First-principles data

Formula, Symmetry, System, experimental value, Functional, Remark, ΔH_f [eV/atom]
AuSbS2, No. 99, -, -, PBE+D3(BJ), -, -0.08
BaSi2, No. 212, -, "BaSi2 (Pnma): formation enthalpy = -140 kJ/mol (powder, Knudsen effusion vapour pressures)", r2SCAN+rVV10, -, -0.47
ordered AgCl0.5Br0.5, No. 166, -, -, PBE, doubtful: it includes the strain energy of another functional's geometry, -0.39
Sn2Si3Ge3C2, P3m1, -, -, PBE, -, 0.45
ordered Ga0.5Al1.5O3, No. 146, -, -, PBE, doubtful: it includes the strain energy of another functional's geometry, -2.71
Cd4MgZn3Te8, I-4m2, -, -, RPBE, -, -0.50
Ga4In2As5N, No. 8, -, -, PET-OMat-S (machine-learned potential), -, -0.16
SnPb3Ge2P6, No. 157, -, -, r2SCAN+D3(BJ), -, 0.06
Al5Ni2, No. 166, -, -, MACE-MPA-0 (machine-learned potential), -, -0.26
Ti5C2N3, C2/m, -, -, LDA, doubtful: it includes the strain energy of another functional's geometry, -1.70
ordered SrSe0.75S0.25, No. 221, -, -, LDA, -, -2.16
delta-TiN, -, -, "formation enthalpy = -337.9 kJ/mol (fcc metal lattice, 298 K)", PBE, doubtful: it includes the strain energy of another functional's geometry, -1.73
Hf2CN, No. 123, -, -, PBEsol, -, -1.55
ordered Mg0.75Zn0.25Ge0.5Si0.5N2, No. 1, -, -, PET-OMat-S (machine-learned potential), -, -0.83
Zn6SeSTe4, No. 5, -, -, PBEsol, -, -0.48
ordered GaTa0.75Nb0.25O4, No. 121, -, -, PBE, doubtful: it includes the strain energy of another functional's geometry, -2.36
Pd6Si2Ge, No. 174, -, -, PBEsol, -, -0.71
Al7P3Sb4, No. 5, -, -, PBE+D3, doubtful: it includes the strain energy of another functional's geometry, -0.33
ordered Hf0.5Zr0.5Si0.5Ge0.5O4, No. 82, -, -, MACE-MPA-0+D3(BJ) (machine-learned potential), -, -3.07
ordered Mo0.5W0.5O3, No. 99, -, -, r2SCAN, -, -2.17
AlInGaScO6, No. 8, -, -, r2SCAN, doubtful: it includes the strain energy of another functional's geometry, -2.72
W2NbS4Se2, No. 8, "2D slab, 1 layer", -, PBE+D3(BJ), -, -0.79
Ti3Co2PdGe3, Amm2, -, -, PBEsol, -, -0.68
ordered ZnSn0.5Si0.5N2, No. 7, -, -, SCAN, doubtful: it includes the strain energy of another functional's geometry, -0.48
monoclinic Ga2O3, -, -, "formation enthalpy = -1089.1 kJ/mol (monoclinic, 298 K)", r2SCAN, doubtful: it includes the strain energy of another functional's geometry, -2.04
SnSi2C3, Cmc21, -, -, PBE+D3, doubtful: it includes the strain energy of another functional's geometry, 0.08
Bi2Sb4Te9, -, 2D slab, -, r2SCAN, -, -0.16
YSc2AlN4, R3m, -, -, PBE, doubtful: it includes the strain energy of another functional's geometry, -1.55
ordered PbZr0.5Ti0.5O3, No. 38, -, -, r2SCAN, doubtful: it includes the strain energy of another functional's geometry, -2.61
Ru2Ni2SiGe, P3m1, -, -, PET-OMat-S (machine-learned potential), -, -0.27
NiCo2Fe3, No. 164, -, -, SevenNet-l3i5 (machine-learned potential), -, -0.06
SnHfS2Se2, No. 6, "2D slab, 1 layer", -, PET-OMat-S+D3(BJ) (machine-learned potential), -, -0.85